{"compound": "In2GaAsSb2", "space_group": "I-4m2", "method": "HSE06", "cell volume per atom [Å^3/atom]": 31}
{"compound": "anti-ThCr2Si2-type La2BiO2", "system": "-0.8% isotropic strain within the (001) plane", "method": "SevenNet-l3i5 (machine-learned potential)", "cell volume per atom [Å^3/atom]": 24}
{"compound": "Mg2YIr2", "space_group": "I4/mmm, #139", "method": "HSE06", "cell volume per atom [Å^3/atom]": 19}
{"compound": "BeHg3Te3S", "space_group": "R3m, #160", "method": "optB88-vdW", "cell volume per atom [Å^3/atom]": 30}
{"compound": "MgBi4O8", "space_group": "P-1, #2", "system": "+1% isotropic strain within the (001) plane", "method": "PET-OMAD-S+D3(BJ) (machine-learned potential)", "cell volume per atom [Å^3/atom]": 15}
{"compound": "ScZrCo4", "space_group": "F-43m", "method": "WC", "cell volume per atom [Å^3/atom]": 13}
{"compound": "CsSrIrH6", "space_group": "F-43m, #216", "method": "r²SCAN", "cell volume per atom [Å^3/atom]": 15}
{"compound": "ordered AlP0.25As0.75", "space_group": "Amm2, #38", "method": "GFN1-xTB (tight binding)", "cell volume per atom [Å^3/atom]": 22}
{"compound": "Sn2Pb3Si3", "space_group": "Cmm2, #35", "method": "vdW-DF-cx", "cell volume per atom [Å^3/atom]": 32}
{"compound": "rutile tin(IV) oxide", "method": "LDA", "cell volume per atom [Å^3/atom]": 12, "experiment": "volume 11.97 Å³/atom (diffraction)"}
{"compound": "hexagonal boron nitride", "system": "at p = 4 GPa", "method": "rev-vdW-DF2", "cell volume per atom [Å^3/atom]": 8, "experiment": "BN (P63/mmc) at ambient pressure: volume 9.04 Å³/atom (diffraction)"}
{"compound": "MgAg2SnSe4", "space_group": "P-42m, #111", "system": "uniaxial [001] strain of -1.5%", "method": "r²SCAN", "cell volume per atom [Å^3/atom]": 27}
{"compound": "Ca2MgN2", "space_group": "C2/m, #12", "method": "HSE06", "cell volume per atom [Å^3/atom]": 17}
{"compound": "HP1-silicon(IV) sulfide", "system": "uniaxial [010] strain of +1.6%", "method": "rVV10", "cell volume per atom [Å^3/atom]": 23, "experiment": "unstrained SiS2 (I-42d): volume 21.34 Å³/atom (diffraction)"}
{"compound": "Sr2Ir2Zn3Cd", "space_group": "Pm, #6", "method": "GGA-PBEsol", "cell volume per atom [Å^3/atom]": 23}
{"compound": "SrMgZnGa2", "space_group": "I-4m2, #119", "system": "at p = 1 GPa", "method": "HSE06", "cell volume per atom [Å^3/atom]": 22}
{"compound": "In3N2As", "space_group": "Cm, #8", "method": "GGA-PBEsol", "cell volume per atom [Å^3/atom]": 19}
{"compound": "YScLu4Ta2O14", "space_group": "C2/m, #12", "method": "GAM", "cell volume per atom [Å^3/atom]": 13}
{"compound": "Pt2Te", "space_group": "P63/mmc", "method": "rev-vdW-DF2", "cell volume per atom [Å^3/atom]": 20}
{"compound": "In3GaAlP5", "space_group": "Cm, #8", "system": "at p = 2 GPa", "method": "r²SCAN", "cell volume per atom [Å^3/atom]": 23}
{"compound": "Na3TeF", "space_group": "Pm-3m, #221", "method": "r²SCAN", "cell volume per atom [Å^3/atom]": 20}
{"compound": "In2GaAl3Sb6", "space_group": "C222", "method": "GGA-PBEsol", "cell volume per atom [Å^3/atom]": 31}
{"compound": "lanthanum lutetium oxide", "space_group": "Pnma, #62", "system": "-1% isotropic strain within the (001) plane", "method": "r²SCAN", "cell volume per atom [Å^3/atom]": 14}
{"compound": "CrS", "space_group": "P63/mmc", "method": "GGA-PBEsol", "remark": "not the ground state", "cell volume per atom [Å^3/atom]": 13, "experiment": "volume 14.81 Å³/atom (diffraction)"}
{"compound": "CaCu2SiS4", "space_group": "I-42m, #121", "system": "uniaxial [100] strain of -0.8%", "method": "LDA", "cell volume per atom [Å^3/atom]": 19}
{"compound": "Ba3Se", "space_group": "R-3m, #166", "method": "vdW-DF3-opt2", "cell volume per atom [Å^3/atom]": 51}
{"compound": "CuAu-ordered In0.5Ga0.5P", "space_group": "P-4m2, #115", "system": "periodic 1/1 multilayer", "method": "GGA-PBEsol", "cell volume per atom [Å^3/atom]": 23}
{"compound": "LiAsCO", "space_group": "Cmcm, #63", "method": "r2SCAN+D3(BJ)", "cell volume per atom [Å^3/atom]": 18}
{"compound": "NaAg2BiBr3Cl3", "space_group": "P1", "method": "GGA-PBEsol", "cell volume per atom [Å^3/atom]": 27}
{"compound": "Ga2AsTe", "space_group": "R-3m", "method": "GGA-PBEsol", "cell volume per atom [Å^3/atom]": 21}
{"compound": "β-gallia", "method": "r²SCAN", "cell volume per atom [Å^3/atom]": 11, "experiment": "volume 10.44 Å³/atom (273 K, diffraction)"}
{"compound": "Ca2Cu4Se3S", "space_group": "Cm, #8", "method": "r2SCAN+rVV10", "cell volume per atom [Å^3/atom]": 19}